GGA-PBE run on Co2Ag (#164), on the lattice of RhCo2 finished: average nearest-neighbor distance = 2.435 Å, ⟨dNN⟩ (Ag site, 12-fold coordination) = 2.644 Å
r²SCAN run on W4MoN5 (Cm) finished: average DOS within approximately ±0.2 eV of the Fermi level = 0.509 states/eV per atom
r²SCAN run on CrPtBa3O6 (#15) finished: total magnetic moment per atom = 0.00 μ_B/atom
r²SCAN run on Hf2CTe2 (#139) (remark: doubtful) finished: average DOS within approximately ±0.2 eV of the Fermi level = 0.138 states/eV per atom
PBEsol+D3(BJ) run on gallium(II) sulfide (GaS), 2D form, +4.8% biaxial strain in its plane finished: electron affinity (EA) = 4.27 eV
PBE+D3(BJ) run on NaCl-type sodium bromide, -1.2% biaxial strain in the (001) plane finished: calculated minimum direct band gap = 4.265 eV [observed: unstrained NaBr (NaCl structure, Fm-3m): band gap = 7.5 eV]
SevenNet-l3i5 (machine-learned potential) run on Al4P2AsSb (#25), +1% uniaxial strain along [010] (remark: without LO-TO splitting) finished: highest phonon wavenumber at q = 0 (without LO–TO splitting) = 374 cm^-1
GGA-PBE run on MgSrS2 (#166) finished: effective mass of electrons = 0.45 m_e
MACE-MPA-0+D3(BJ) (machine-learned potential) run on GaBN2 (#25) finished: average volume per atom = 12.1 Å³/atom
r²SCAN run on cubic Laves phase LuAl2 (Fd-3m) finished: ν_VRH = 0.189, polycrystalline longitudinal sound velocity = 5.300 km/s, aggregate shear-wave velocity VS = 3.284 km/s, elastic Debye temperature θD = 403.7 K [observed: Debye temperature = 384 K (calorimetric, low-temperature heat capacity)]
r2SCAN+D3(BJ) run on RuO4 (P-43n), +2.4% biaxial strain in the (111) plane finished: average volume per atom = 15.0 Å³/atom
r2SCAN+D3(BJ) run on InSbNP (#156), +2% biaxial strain in the (0001) plane finished: calculated bandgap = 0.26 eV
PBE+D3(BJ) run on zirconium diselenide (ZrSe2) (#164) finished: bulk modulus B0 = 35 GPa
PET-OMat-S (machine-learned potential) run on AuFeTe2 (P-3m1) finished: bulk modulus B0 = 62 GPa
rigid-ion Morse (force field) run on BST50 (BaSrTi2O6) (#123) finished: average volume per atom = 12.4 Å³/atom
HSE06@PBE run on Zr2HfSn3O9 (#65) finished: calculated minimum direct band gap = 2.661 eV
SevenNet-0 (machine-learned potential) run on Zn3S2Te (#119) finished: average volume per atom = 23.1 Å³/atom
PET-MAD-S 1.6 (machine-learned potential) run on Mo2W3Si10 (#69) finished: average volume per atom = 13.3 Å³/atom
MACE-MPA-0 (machine-learned potential) run on Ga3As2Sb (#156) finished: enthalpy of formation = -0.26 eV per atom
PET-MAD-S 1.6 (machine-learned potential) run on WHfSi4 (#22) finished: Voigt–Reuss–Hill shear modulus = 113.9 GPa, E_Hill = 275.1 GPa
PBE+D3 run on Sn2Ge3SiN8 (C2), +1.2% biaxial strain in the (001) plane (remark: doubtful) finished: hole eff. mass (directional harmonic avg.) = 2.184 m_e
PET-MAD-S 1.6 (machine-learned potential) run on InSc5N6 (#10) finished: average volume per atom = 11.5 Å³/atom
LDA run on Ta3WO8 (#8), at 6 GPa finished: calculated bandgap = 0.00 eV
GGA-PBEsol run on YMgBiSb (P4/nmm) finished: average DOS within approximately ±0.2 eV of the Fermi level = 0.543 states/eV per atom